Simulation summary

AuPO₄ in C2/c; hybrid DFT (HSE06); calculated band-gap energy: 3.56 eV
Cu₂Al₂Te₃Se in C2; r²SCAN+rVV10; calculated band-gap energy: 1.41 eV
Ag6HgSiSe6 in Pmn21; hybrid DFT (HSE06); calculated band-gap energy: 1.00 eV [expt.: Ag6HgSiSe6 (orthorhombic γ-phase): band gap 1.0 eV]
LiMg₃Pt₄ in P4/mmm; DFT (r2SCAN); calculated band-gap energy: 0.00 eV
NaCa₂GeO₄F in Pnma; hybrid DFT (HSE06); calculated band-gap energy: 5.76 eV
BaSb2F12 in P-1; hybrid DFT (HSE06); calculated band-gap energy: 7.38 eV
VIr2 in P-3m1; DFT (r2SCAN); calculated band-gap energy: 0.00 eV
Ba8Bi15PO48 in P312; HSEsol; calculated band-gap energy: 2.58 eV
InGa3O6 in Cm; hybrid DFT (HSE06); calculated band-gap energy: 3.72 eV [expt.: (In0.25Ga0.75)2O3 (alloy): band gap 4.55 eV (PLD film)]
Al₂BiAs in P4̄m2; hybrid DFT (HSE06); calculated band-gap energy: 0.79 eV
ordered InAs₀.₇₅P₀.₂₅ in Pmm2; hybrid DFT (HSE06); calculated band-gap energy: 0.64 eV
rutile SnO₂ in P4₂/mnm, start: HSE06; GW (G0W0 from HSE06); calculated band-gap energy: 3.92 eV [expt.: band gap 3.7 eV (n-type)]
Ag8Al3 in C2/m; DFT (r2SCAN); calculated band-gap energy: 0.00 eV
ordered TlTe₀.₅S₁.₅ in Pnma; r²SCAN+rVV10; calculated band-gap energy: 1.36 eV [expt.: smallest direct gap 1.61 eV (UV/Vis/NIR absorption)]
Ca₄Zr₄SnGe₇O₂₈ in P1; hybrid DFT (HSE06); calculated band-gap energy: 5.62 eV
Ba₂Ni₂Rh in P3̄m1; DFT (r2SCAN); calculated band-gap energy: 0.00 eV
Bi₈CrSb₃S₁₆Br₄ in C2/m; hybrid DFT (HSE06); calculated band-gap energy: 0.97 eV
AuIn₃O₆ in P1̄; hybrid DFT (HSE06); calculated band-gap energy: 2.63 eV
TlAg₇Al₈S₁₆ in I4̄; evGW0; calculated band-gap energy: 2.40 eV
orthorhombic perovskite LaYO₃; DFT (r2SCAN); calculated band-gap energy: 4.99 eV
Ba24MnZr5O36 in P-3; DFT (r2SCAN); calculated band-gap energy: 2.79 eV
ZnCo3Fe8O16 in P1; r²SCAN+U; calculated band-gap energy: 1.58 eV
K₃BN₂ in P2₁/c; hybrid DFT (HSE06); calculated band-gap energy: 2.77 eV
FeAl₁₅Sn₈O₃₂ in P1; hybrid DFT (HSE06); calculated band-gap energy: 3.47 eV
ordered Ga₀.₅Al₀.₅Sb in R3m; DD-r²SCANH with spin-orbit coupling; calculated band-gap energy: 0.83 eV
Cu₂HgIn₂S₅ in C222₁; HSE06+D3; calculated band-gap energy: 1.13 eV
Zn₂OS in I4̄2d; hybrid DFT (HSE06); calculated band-gap energy: 2.56 eV [expt.: ZnO0.5S0.5 (alloy): band gap 2.6 eV (films by pulsed laser deposition and ALD)]
Ba₄IrO₆ in R3̄c; hybrid DFT (HSE06); calculated band-gap energy: 1.53 eV
Hg₂SiO₄ in Pnma; hybrid DFT (HSE06); calculated band-gap energy: 1.82 eV
Sr2Bi2S5 in P-3m1; hybrid DFT (HSE06); calculated band-gap energy: 1.79 eV
ordered ZnTe₀.₂Se₀.₈ in I4̄m2; hybrid DFT (HSE06); calculated band-gap energy: 2.13 eV
Sc₃Al₅O₁₂ in Ia3̄d; hybrid DFT (HSE06); calculated band-gap energy: 5.84 eV